According to GGA-PBEsol, neutral Vac_Al in Al2 Cu3 Ni3 (P-4m2, No. 115) (32-atom cell) has a mean radial displacement of the defect's first coordination shell (positive outward) of -0.040 Å and a greatest distance moved by any host atom of 0.087 Å.
According to r2SCAN meta-GGA, the (001) face of frohbergite (FeTe2) (5.8 Å film) (remark: doubtful) has a surface energy γ of 1.08 J m⁻².
According to GGA-PBEsol, Nb2 O10 Ta1 V1 (Cm, No. 8) has an atomic volume of 13.2 Å³ per atom.
At the GGA-PBEsol level, ordered Mg0.5Hg0.5O (P3m1, No. 156) shows an E_form of -1.42 eV atom⁻¹.
At the GGA-PBEsol level, P_Ge (next to 4 Sn) in Ge2 Si1 Sn3 (P3m1, No. 156) (25% P) shows an electronic density of states near the Fermi level (within about 0.4 eV) of 0.186 states/eV per atom.
At the MACE-MPA-0 (machine-learned potential) level, MoGeSi (C2/m) shows an E_form of -0.31 eV atom⁻¹.
According to DFT-LDA, In_Hg (next to 1 S and 3 Te) in ordered HgS0.5Te0.5 (R3m, No. 160) (1 in 14) (remark: doubtful: it includes the strain energy of another functional's geometry) has a ΔE_sub of -0.53 eV.
According to PBE+D3(BJ), a sheet of ordered InTe0.5Se0.5 (R3m, No. 160) (1 layer) has an E_form of -0.28 eV atom⁻¹.
According to HSE06@PBE, the (100) face of Br3 Cs1 Pb1 (I4/mcm, No. 140) (4.2 Å film) has a calculated band gap E_g of 2.76 eV.
According to DFT-LDA, ordered GaP0.25Sb0.75 (Amm2, No. 38) has an E_form of -0.15 eV atom⁻¹.
According to r2SCAN meta-GGA, the (101) face of Ni1 Si4 Ti1 (P4/mmm, No. 123) (9.5 Å film) has a surface energy γ of 1.47 J m⁻².
According to GGA-PBEsol, the (11-20) face of Ag1 Cu2 Sn1 (P-6m2, No. 187) (6.1 Å film) (remark: doubtful: the cells may differ in a second way, such as a distortion that only some of them made, so their differences needn't come from the stated change) has a surface energy γ of 0.98 J m⁻².
At the MACE-MPA-0 (machine-learned potential) level, ordered Y2Hf0.5Zr0.5SiO7 (Cm, No. 8) shows an atomic volume of 15.0 Å³ per atom.
At the r2SCAN+D3(BJ)-ATM level, the (100) face of Ba1 I1 O2 Sc1 (Cmcm, No. 63) (12.1 Å film) shows a VBM depth below vacuum of 6.28 eV.
According to HSE06 hybrid DFT, a sheet of W3Se5S has a calculated band gap E_g of 2.06 eV.
According to PET-OMat-S (machine-learned potential), Si_Sb in Al3 As2 Sb1 (Imm2, No. 44) (1 in 5) has a ΔE_sub of 0.89 eV.
At the GGA-PBEsol level, Co substituting for Cu in AuCuO (Cmme) (1 in 8) shows a calculated E_gap (HOMO-LUMO) of 0.000 eV.
According to GGA-PBE, the (100) face of ordered Hf0.5Ti0.5O2 (C2/m, No. 12) (6.1 Å film) has a surface energy γ of 1.42 J m⁻².
According to BLYP+D3(BJ), the (11-20) surface of BeSnAs2 (R3m) (4.0 Å film) has a calculated band gap E_g of 0.78 eV.
At the PBE+D3(BJ) level, Br_Se (next to 3 Pt) in Pt2 Se6 Sn1 (C2/m, No. 12) (1 in 18) shows a ΔE_sub of 0.57 eV.
At the PBE+D4 level, the (111) face of fluorite-type SrCl2 (Fm-3m, No. 225) (12.0 Å film) shows a surface energy γ of 0.27 J m⁻².
According to PBE+D3(BJ), a (110) film of Hg1 Na2 O2 (about 7 Å thick, with Ca for the outermost Hg) has a calculated direct gap E_g,dir of 0.772 eV.
At the RPBE level, the (100) surface of tetragonal BaFe2As2 (I4/mmm) (5.9 Å film) (remark: doubtful) shows a work function φ of 3.14 eV. Experiment gives BaFe2As2 (122-type iron arsenide, I4/mmm) a work function of 1.8 eV ((001) face, photoemission spectroscopy).
According to PBE+D3(BJ), Bi1 Sb1 Te3 (R3m, No. 160) (remark: doubtful: the gap is so narrow that the bands may be crossed or inverted) has a calculated direct gap E_g,dir of 0.064 eV.
At the PBE0@PBE level, a sheet of O4 Pb3 Sn1 (I4mm, No. 107) (1 layer) shows a calculated band gap E_g of 3.96 eV.
At the rev-vdW-DF2 level, Bi1 S2 Sb1 Se1 (R3m, No. 160) shows an electron effective mass m* of 0.20 m0.
According to GGA-PBE, the (110) face of Co2 Fe1 Pd1 (P4mm, No. 99) (3.7 Å film) has a work function φ of 4.67 eV.
At the PBE+D2 level, spinel LiTi2O4 (Fd-3m) shows an electronic density of states near the Fermi level (within about 0.4 eV) of 0.350 states/eV per atom.
According to GGA-PBE, Cu4Mn2SiGeS8 (Pm) has a net magnetic moment μ of 0.62 μB per atom.
At the r2SCAN meta-GGA level, neutral S_i in Cd2 S1 Se2 Zn1 (I-4m2, No. 119) (30-atom cell, from the pure elements) shows a formation energy of 1.34 eV.
According to GGA-PBEsol, Nb_Ti in ordered TiSi0.5Ge0.5O4 (Immm, No. 71) (1 in 6) (remark: doubtful) has a net spin magnetization integrated over the cell of 0.294 μ_B and a largest local spin magnetic moment μ_spin of 0.039 μ_B.
According to GGA-PBEsol, the (100) face of insoluble anhydrite (CaSO4) (3.5 Å film) has a calculated direct gap E_g,dir of 5.224 eV.